Computed values

formula  symmetry  theory  remark  net magnetic moment [μB per atom]  lab value
Th7Rh3  P6_3mc, no. 186  optB86b-vdW  -  0.00  -
calcite-type vanadium(III) borate  R-3c, no. 167  AM05  -  0.40  saturation moment per atom 0.362 μB (single crystal, static magnetisation)
marcasite chromium diantimonide  -  RPBE  in its own antiferromagnetic order  0.00  CrSb2 (I4/mcm): saturation moment per atom 0.4 μB (saturation moment)
Th3Si2  P4/mbm, no. 127  vdW-DF-cx  -  0.00  -